α-Ga2O3, (0001) in-plane biaxial strain of +3%, no out-of-plane cell relaxation by optB88-vdW => electron effective mass 0.19 m_e [observed: Ga2O3 (alpha (corundum, rhombohedral), R-3c): electron mass = 0.316 m_e (film, along c, infrared ellipsometry)]
Cs2PbGeI6 (Fm-3m, no. 225) by r2SCAN+rVV10 => electron effective mass 0.13 m_e
defect chalcopyrite ZnGa2Se4 by PW91 => volume 24.9 Å³/atom
SrFeO2 (P4/mmm, no. 123), under biaxial strain of +1.6% in the (001) plane by WC => magnetic moment 0.76 μB/atom
AuLi3 (Fm-3m, no. 225) by GGA-PBEsol (remark: doubtful: it includes the strain energy of another functional's geometry) => formation energy -0.36 eV/atom
CoPtGeSi (Pm, no. 6) by r2SCAN meta-GGA => density of states at the Fermi level 0.174 states/eV per atom
Na2Fe3PdO6 (R-3m, no. 166) by PBE+U => formation energy -1.43 eV/atom
MnCl2, 2D sheet by GGA-PBEsol (remark: not the ground state) => ionization potential 6.09 eV